First-principles data

Na₃LiTi₂O₆ (space group C2/m)
functional: r2SCAN
atomic volume: 10.3 Å³/atom

ScZr₂Sb (space group Cmcm)
functional: r2SCAN
atomic volume: 23.5 Å³/atom

C12H12CdO6 (space group C2221)
functional: r2SCAN+rVV10
atomic volume: 9.5 Å³/atom

Y₃MgC₄ (space group Immm)
functional: r2SCAN
atomic volume: 14.8 Å³/atom

Ce₃PuO₈ (space group Cmmm)
functional: r2SCAN+U
atomic volume: 13.3 Å³/atom

C₈H₁₀BaN₂O₇ (space group C2/c)
functional: r2SCAN+rVV10
atomic volume: 9.5 Å³/atom

Cs3AcAs2O6 (space group P-3m1)
functional: r2SCAN
atomic volume: 22.7 Å³/atom

La3AgIn3Ge2 (space group P-62m)
functional: r2SCAN
atomic volume: 25.6 Å³/atom

FeCoRhGa (space group F4̄3m)
functional: r2SCAN
atomic volume: 12.6 Å³/atom

C₁₂H₁₂Cl₂GaN (space group P2₁)
functional: r2SCAN+rVV10
atomic volume: 11.0 Å³/atom

BaAg(SO4)2 (space group C2/m)
functional: r2SCAN
atomic volume: 15.1 Å³/atom

Sr₃Ag₂Ga₇ (space group R3̄m)
functional: r2SCAN
atomic volume: 21.4 Å³/atom

TbDyNBrCl₂ (space group C2/m)
functional: r2SCAN+rVV10
atomic volume: 22.8 Å³/atom

Rb₂GeBr₅Cl (space group I4mm)
functional: r2SCAN+rVV10
atomic volume: 30.5 Å³/atom

YAgGe₂S₆ (space group C2/c)
functional: r2SCAN
atomic volume: 23.1 Å³/atom

ScRuCu₄ (space group F4̄3m)
functional: r2SCAN
atomic volume: 13.2 Å³/atom

Ca₄AgAu₃ (space group Pmm2)
functional: r2SCAN
atomic volume: 25.5 Å³/atom

CuRuTeO₆ (space group C2/c)
functional: r2SCAN+U
atomic volume: 11.3 Å³/atom

Ni2RhGa3 (space group P4/mmm)
functional: r2SCAN
atomic volume: 12.5 Å³/atom

ScMnCoSi₂ (space group I4̄m2)
functional: r2SCAN
atomic volume: 14.3 Å³/atom

aluminum(III) oxide (Al₂O₃) (space group C2/m)
functional: r2SCAN
atomic volume: 9.2 Å³/atom
measured: Al2O3 (R-3c): volume 8.50 Å³/atom (diffraction)

Ba₆AuAs₂P (space group P2₁/c)
functional: r2SCAN+rVV10
atomic volume: 39.9 Å³/atom

K9Eu3Si12O32F2 (space group P-1)
functional: r2SCAN
atomic volume: 15.3 Å³/atom
measured: volume 15.32 Å³/atom (296 K, diffraction)

CaSc₄Rh₅ (space group P4/mmm)
functional: r2SCAN
atomic volume: 17.1 Å³/atom